Simulation summary

formula, symmetry, case, method, remark, result, observed
β-BiI, -, "substitutional Se on the I site (site 1 of 2), substituted fraction x = 1/12", PBE+D3(BJ), -, a-axis lattice constant 14.32 Å; length of lattice vector b 4.341 Å; c-axis lattice parameter 10.57 Å; avg. dopant–NN distance (2 neighbors) 2.756 Å; ΔV/V (per-atom volumes) -2.420 %, -
orthorhombic PtSi, -, "substitutional Ga on the Pt site, substituted fraction x = 1/16", DFT (PBE), -, a-axis lattice constant 5.677 Å; length of lattice vector b 3.653 Å; c-axis lattice parameter 5.972 Å; avg. dopant–NN distance (10 neighbors) 2.720 Å; ΔV/V (per-atom volumes) 0.769 %, -
trigonal SnSSe, P3m1, "substitutional Te on the S site (site 2 of 3), substituted fraction x = 1/12", PBE+D3(BJ), -, a-axis lattice constant 3.773 Å; c-axis lattice parameter 18.02 Å; avg. dopant–NN distance (3 neighbors) 2.882 Å; ΔV/V (per-atom volumes) 1.864 %, -
InTe, R3m, -, PBE+D3(BJ), -, a-axis lattice constant 4.307 Å; c-axis lattice parameter 25.96 Å; D_calc 5.792 g cm⁻³; mean nearest-neighbor separation 2.815 Å; mean spacing of neighbouring layers 8.654 Å, "InTe (tetragonal, I4/mcm): density = 6.29 g/cm³"
Nb, -, "(110) film, about 9 Å thick", DFT (PBE), -, a-axis lattice constant 3.307 Å; length of lattice vector b 4.676 Å; mean nearest-neighbor separation 2.766 Å; vertical distance between the top and bottom atoms 6.811 Å, -
AlGa3Sb4, P-43m, -, DFT (PBE), -, a-axis lattice constant 6.210 Å, -
ScGaO3, C2/m, -, DFT (PBEsol), -, a-axis lattice constant 12.80 Å; length of lattice vector b 3.165 Å; c-axis lattice parameter 5.941 Å; D_calc 4.595 g cm⁻³; mean nearest-neighbor separation 1.889 Å; conventional unit cell angle β 102.3 deg, -
Ta2NbN3, P-6, "Pb substituting for Ta (3-fold site), 1 in 12", DFT (PBEsol), -, a-axis lattice constant 5.243 Å; c-axis lattice parameter 2.883 Å; avg. dopant–NN distance (3 neighbors) 2.315 Å; ΔV/V (per-atom volumes) 1.686 %, -
baddeleyite-type HfO2, -, "substitutional Si on the Hf site, substituted fraction x = 1/8", DFT (PBEsol), -, a-axis lattice constant 5.053 Å; length of lattice vector b 5.030 Å; c-axis lattice parameter 5.301 Å; avg. dopant–NN distance (7 neighbors) 2.027 Å; ΔV/V (per-atom volumes) -2.682 %, -
C, -, "substitutional B in a sheet, substituted fraction x = 1/32", DFT (PBEsol), -, a-axis lattice constant 2.474 Å; vertical distance between the top and bottom atoms 0.000 Å; avg. dopant–NN distance (3 neighbors) 1.492 Å; relative change in area per atom 1.030 %, -
Al2BP3, P3m1, "Pb substituting for Al (site 1 of 2), 1 in 8", r2SCAN meta-GGA, -, a-axis lattice constant 3.669 Å; c-axis lattice parameter 9.311 Å; avg. dopant–NN distance (4 neighbors) 2.600 Å; ΔV/V (per-atom volumes) 2.960 %, -
IrCu5Al6, Pmmm, -, r2SCAN meta-GGA, -, a-axis lattice constant 2.962 Å; length of lattice vector b 6.031 Å; c-axis lattice parameter 8.731 Å, -
WMoO6, P4cc, "V substituting for Mo, 1 in 4", DFT (PBEsol), "doubtful: the cells may differ in a second way, such as a distortion that only some of them made, so their differences needn't come from the stated change", a-axis lattice constant 5.251 Å; ΔV/V (per-atom volumes) 2.014 %, -
tetragonal ordered Sn0.25Si0.25Ge0.5, I-42d, -, DFT (PBE), -, a-axis lattice constant 5.907 Å; c-axis lattice parameter 11.72 Å; D_calc 4.745 g cm⁻³; mean nearest-neighbor separation 2.499 Å; closest contact distance among atoms other than hydrogen 2.442 Å, -
MgPb2, P-6m2, -, DFT (PBEsol), -, a-axis lattice constant 3.472 Å; c-axis lattice parameter 15.71 Å, -
tetragonal ZnSnSb2, P-4m2, -, DFT (PBEsol), -, a-axis lattice constant 4.529 Å; c-axis lattice parameter 5.031 Å; D_calc 6.880 g cm⁻³; mean nearest-neighbor separation 2.908 Å; minimum interatomic distance 2.908 Å, "ZnSnSb2 (sphalerite, F-43m): density = 5.67 g/cm³"
monoclinic NaMgBO3, C2/c, "substitutional Ge on the B site, doped with 16.7% germanium", r2SCAN meta-GGA, -, a-axis lattice constant 5.100 Å; length of lattice vector b 8.875 Å; c-axis lattice parameter 5.541 Å; avg. dopant–NN distance (3 neighbors) 1.747 Å; ΔV/V (per-atom volumes) 4.905 %, -
rhombohedral ordered In0.5Al0.5P0.5Sb0.5, R3m, -, DFT (PBE), -, a-axis lattice constant 4.265 Å; c-axis lattice parameter 21.35 Å, -
Ga3AsP2, P21, "Cd substituting for Ga (site 2 of 3), 1 in 12", DFT (PBEsol), -, a-axis lattice constant 3.878 Å; length of lattice vector b 6.460 Å; c-axis lattice parameter 10.34 Å; avg. dopant–NN distance (4 neighbors) 2.503 Å; ΔV/V (per-atom volumes) 1.527 %, -
tetragonal Sr2ZrSnO6, P4/m, -, DFT (PBEsol), -, a-axis lattice constant 5.710 Å; c-axis lattice parameter 4.157 Å; D_calc 5.896 g cm⁻³; mean nearest-neighbor separation 2.173 Å; average distance from Zr to its 6 nearest neighbors 2.075 Å, -
HfCoNiSi2, I-4m2, -, r2SCAN meta-GGA, -, a-axis lattice constant 3.688 Å; c-axis lattice parameter 9.674 Å; D_calc 8.892 g cm⁻³; mean nearest-neighbor separation 2.361 Å; minimum interatomic distance 2.239 Å, -
trigonal Pb2MgSeTe2, P3m1, "substitutional In on the Pb site (next to 6 Te), substituted fraction x = 1/8", DFT (PBEsol), -, a-axis lattice constant 4.311 Å; c-axis lattice parameter 10.73 Å; avg. dopant–NN distance (6 neighbors) 3.124 Å; ΔV/V (per-atom volumes) -0.994 %, -
trigonal ordered MoS0.75SeTe0.25, P3m1, -, PBE+D3(BJ), -, a-axis lattice constant 3.256 Å; c-axis lattice parameter 25.18 Å, -
WSSe, Cm, -, r²SCAN+D3(BJ), -, a-axis lattice constant 27.32 Å; length of lattice vector b 3.237 Å; c-axis lattice parameter 6.678 Å; D_calc 8.452 g cm⁻³; mean nearest-neighbor separation 2.450 Å; conventional unit cell angle β 101.1 deg, -
antifluorite Rh2As, -, -, r2SCAN meta-GGA, -, a-axis lattice constant 5.696 Å, "a = 5.674 Å (α, anti-CaF2 type (C1))"
Lu2Zn17, R-3m, -, DFT (PBEsol), -, a-axis lattice constant 8.750 Å; c-axis lattice parameter 12.83 Å; D_calc 8.559 g cm⁻³; mean nearest-neighbor separation 2.566 Å; average distance from Lu to its 19 nearest neighbors 3.195 Å, "a = 8.922, c = 13.102 Å (diffraction)"
monoclinic ordered InP0.6As0.4, Cm, "substitutional Sb on the As site (site 2 of 2), substituted fraction x = 1/6", DFT (PBEsol), -, a-axis lattice constant 7.333 Å; length of lattice vector b 4.237 Å; c-axis lattice parameter 17.51 Å; avg. dopant–NN distance (4 neighbors) 2.762 Å; ΔV/V (per-atom volumes) 1.783 %, -
hexagonal TiNbN2, P-6m2, -, DFT (PBE), -, a-axis lattice constant 2.937 Å; c-axis lattice parameter 5.579 Å; D_calc 6.724 g cm⁻³; mean nearest-neighbor separation 2.189 Å; minimum interatomic distance 2.182 Å, -
rock-salt SnTe, Fm-3m, -, DFT (PBE), -, a-axis lattice constant 6.407 Å; D_calc 6.220 g cm⁻³; mean nearest-neighbor separation 3.204 Å; average distance from Te to its 6 nearest neighbors 3.204 Å, "a = 6.32 Å (room-temperature powder XRD), density = 6.15 g/cm³ (solid at the melting point)"
rhombohedral W2CTa, R-3m, "substitutional Bi on the Ta site, substituted fraction x = 1/7", r2SCAN meta-GGA, -, a-axis lattice constant 3.039 Å; c-axis lattice parameter 21.20 Å; avg. dopant–NN distance (12 neighbors) 3.009 Å; ΔV/V (per-atom volumes) 0.693 %, -
P2-NaCoO2, P63/mmc, "Pt substituting for Co, 1 in 8", DFT (PBE), -, a-axis lattice constant 2.971 Å; c-axis lattice parameter 10.52 Å; avg. dopant–NN distance (6 neighbors) 2.044 Å; ΔV/V (per-atom volumes) 3.572 %, -
tetragonal Li2BaGa2, I4/mmm, -, DFT (PBEsol), -, a-axis lattice constant 4.960 Å; c-axis lattice parameter 9.532 Å; D_calc 4.117 g cm⁻³; mean nearest-neighbor separation 2.764 Å; minimum interatomic distance 2.455 Å, -